{"formula": "BaPbLu4O8", "sg": "Amm2", "case": "-3% biaxial strain in the (001) plane", "xc": "DD-PBE0+SOC", "calculated band gap [eV]": 4.32}
{"formula": "Cs2AgTlF6", "sg": "#225", "xc": "SevenNet-l3i5+D3(BJ) (machine-learned potential)", "formation energy [eV/atom]": -2.20}
{"formula": "FeCu2In4", "sg": "#139", "xc": "LDA", "remark": "not the ground state; doubtful: it includes the strain energy of another functional's geometry", "formation energy [eV/atom]": 0.16}
{"formula": "NbO", "sg": "#221", "case": "ε_[111] = +0.5%, uniaxial", "expt.": "unstrained NbO (Pm-3m): volume = 12.44 Å³/atom (diffraction)", "xc": "HSE06", "volume [Å³/atom]": 12.4}
{"formula": "Li4OBr2", "sg": "#139", "xc": "LDA", "volume [Å³/atom]": 13.9}
{"formula": "FeNi7", "sg": "Fm-3m", "case": "on the lattice of FePd7", "xc": "PBEsol", "remark": "without LO-TO splitting", "highest zone-center phonon frequency [cm-1]": 113}
{"formula": "ZnLaPt", "sg": "#129", "xc": "BLYP", "calculated band gap [eV]": 0.00}
{"formula": "PdTe", "sg": "#160", "expt.": "PdTe (P63/mmc): volume = 21.17 Å³/atom (diffraction)", "xc": "HSE06", "volume [Å³/atom]": 22.4}